Computed values

Formula, Space group, Case, Method, Result, measured
Bi2Se3, -, "sheet, under +1% of biaxial strain in its plane", PBE, conduction band minimum below the vacuum level 5.24 eV, -
PtS2, P-3m1, "sheet, 4 layers", PBE, ionization energy 5.29 eV, -
trigonal Sn3CGe2(11-20) surface, "P3m1, trigonal", 8.1 Å film, r²SCAN, specific surface energy 0.62 J/m2, -
triclinic Sn2Hf2TeS3Se4, "P1, triclinic", -, PET-OMat-S (machine-learned potential), B0 9 GPa, -
orthorhombic Y2GaSn2As (yttrium gallium tin arsenide), "Amm2, orthorhombic", "(010) slab, 8.8 Å film", PBEsol, vacuum work function 3.81 eV, -
trigonal magnesium silicon arsenide (MgSiAs2), "P3m1, trigonal", "(11-20) slab, 4.0 Å film", PBEsol+D3(BJ), theoretical band gap 1.33 eV, bulk MgSiAs2 (I-42d): band gap 1.83 eV
ZnSiCS, -, "slab cut parallel to the (11-20) plane, about 8 Å thick (on the ordered crystal's own axes), with Se for the outermost S", PBE, conduction band minimum below the vacuum level 3.89 eV, -
FePd, P63/mmc, -, PBEsol, a-axis lattice constant 2.675 Å; unit-cell edge length c 8.597 Å; D_calc 10.11 g/cm^3; mean nearest-neighbour distance 2.647 Å; minimum interatomic distance 2.647 Å, -
monoclinic HgCd2S2Se(010) surface, "Cm, monoclinic", 6.2 Å film, HSE06@PBE, conduction band minimum below the vacuum level 4.08 eV, -
monoclinic Al2Ga2AsP3, "Pm, monoclinic", -, PBEsol, theoretical band gap 1.21 eV, -
hexagonal SiGe(0001) surface, "P6_3/mmc, hexagonal", "19.3 Å film, hydrogen-capped", HSE06@PBE, conduction band minimum below the vacuum level 3.39 eV, -
rhombohedral GaAlO3 (gallium aluminum oxide), "R-3, rhombohedral", "(0001) slab, 8.9 Å film", PBE, mean nearest-neighbour distance 1.874 Å; film thickness measured between the outermost atomic centers 6.965 Å; minimum interatomic distance 1.794 Å, -